DFT results

[r2SCAN] platinous sulfide [P4_2/mmc]: volume per atom = 18.7 Å^3/atom [experiment: volume = 18.36 Å³/atom (diffraction)]
[PBE+D3] C15 Co2Nb: μ_spin(Nb) = 0.00 μB, μ_spin(Co) = 0.00 μB
[r2SCAN] demicheleite-(Br) (bismuth thiobromide): formation energy = -0.64 eV per atom [experiment: formation enthalpy = -168.2 kJ/mol (powder, 298 K, decomposition pressure measurements)]
[PBE] GeK4P4S12 [C2/c]: lattice parameter along the a axis = 12.724 Å, unit-cell edge length b = 8.159 Å, c = 23.764 Å, β = 101.35 °
[MS2] C15 LaRh2: volume per atom = 18.2 Å^3/atom [experiment: volume = 18.63 Å³/atom (diffraction)]
[optB88-vdW] alpha-MoSi2 [I4/mmm]: elastic constant C33 = 464 GPa, elastic constant C44 = 181 GPa, elastic constant C66 = 178 GPa [experiment: C33 = 514.5 GPa, C44 = 207 GPa (C11b, single crystal, 0 K values), C66 = 193.6 GPa]
[PBEsol] alpha-diarsenic tritelluride: volume per atom = 27.6 Å^3/atom [experiment: volume = 28.45 Å³/atom (diffraction)]
[revPBE] K2Mn(SO4)2·2H2O [P-1] (remark: it relaxed far from the starting structure): volume per atom = 14.3 Å^3/atom [experiment: volume = 11.94 Å³/atom (diffraction)]
[vdW-DF2] ReO3-type scandium(III) fluoride: elastic constant C33 = 230 GPa, elastic constant C44 = 18.3 GPa, elastic constant C66 = 18.3 GPa
[PBEsol] beryllium [P6_3/mmc] (remark: the same as without the splitting, since it has no polar mode): maximum Gamma-point phonon wavenumber with the LO-TO correction = 698 cm-1
[revPBE+D3] potassium hexaboride [Pm-3m]: lattice parameter along the a axis = 4.191 Å [experiment: a = 4.233 Å (cubic)]
[RPBE] O11Pr2Te4 [C2/c]: lattice parameter along the a axis = 13.113 Å, unit-cell edge length b = 5.334 Å, c = 18.179 Å, β = 98.11 °
[PBE] PbCl2-type barium dibromide: formation energy = -2.25 eV per atom [experiment: formation enthalpy = -755.3 kJ/mol (298 K)]
[r2SCANh] Na2CdGe2Se6 [Cc]: volume per atom = 27.9 Å^3/atom [experiment: volume = 27.11 Å³/atom (296 K, diffraction)]
[PBE+D3] orthorhombic copper metagermanate [Pmma]: volume per atom = 12.3 Å^3/atom [experiment: volume = 11.98 Å³/atom (diffraction)]
[r2SCANh] double perovskite Ba2CoO6W: volume per atom = 13.3 Å^3/atom [experiment: volume = 13.33 Å³/atom (diffraction)]
[HSE06] RTA (RTA): lattice parameter along the a axis = 13.295 Å, unit-cell edge length b = 6.699 Å, c = 10.769 Å [experiment: a = 13.218, b = 6.65, c = 10.761 Å (10 K, diffraction, on the paper's own axes)]
[r2SCAN] C15 Cr2Nb [Fd-3m]: volume per atom = 13.8 Å^3/atom [experiment: volume = 14.13 Å³/atom (diffraction)]
[vdW-DF2] chalcopyrite silver gallium disulfide: isotropic shear modulus = 17.5 GPa, E_iso = 47.0 GPa, ν (polycrystalline) = 0.342, elastic constant C11 = 67.8 GPa, elastic constant C12 = 42.1 GPa, elastic constant C13 = 41.9 GPa [experiment: shear modulus = 19 GPa, Young's modulus = 52 GPa, Poisson's ratio = 0.37, C11 = 87.9 GPa (chalcopyrite, Brillouin scattering), C12 = 58.4 GPa (chalcopyrite, Brillouin scattering), C13 = 59.6 GPa (average of published measurements)]
[PBE0] LBO (LBO): lattice parameter along the a axis = 8.412 Å, unit-cell edge length b = 7.337 Å, c = 5.204 Å [experiment: a = 8.46, b = 7.381, c = 5.17 Å (248 K, diffraction, on the paper's own axes)]
[RPBE] B1 rubidium fluoride: isotropic shear modulus = 10.9 GPa, E_iso = 27.5 GPa, ν (polycrystalline) = 0.258, elastic constant C11 = 34.6 GPa, elastic constant C12 = 11.1 GPa, elastic constant C13 = 11.1 GPa [experiment: shear modulus = 12.84 GPa (NaCl structure, polycrystal, 298 K, Voigt-Reuss-Hill average of single-crystal constants, from single-crystal elastic constants), Young's modulus = 33.35 GPa (NaCl structure, polycrystal, 298 K, Voigt-Reuss-Hill average of single-crystal constants, from single-crystal elastic constants), Poisson's ratio = 0.303 (rock salt, single crystal, 300 K, Hill average from single-crystal constants, ultrasonic pulse), C11 = 57 GPa (rock salt, single crystal), C12 = 13.95 GPa (NaCl structure, single crystal, 298 K, adiabatic, ultrasonic)]
[rev-vdW-DF2] szomolnokite (FeSO4·H2O) [C2/c] (remark: in its own antiferromagnetic order): magnetization M = 0.00 μB per atom
[r2SCAN] BRe3 [Cmcm]: lattice parameter along the a axis = 2.896 Å, unit-cell edge length b = 9.333 Å, c = 7.283 Å [experiment: a = 2.89, b = 9.313, c = 7.258 Å (diffraction, on the paper's own axes)]
[HSEsol] beta-germanium disulphide: calculated band gap = 3.46 eV [experiment: GeS2 (amorphous, glass): optical gap = 3.2 eV (approximate)]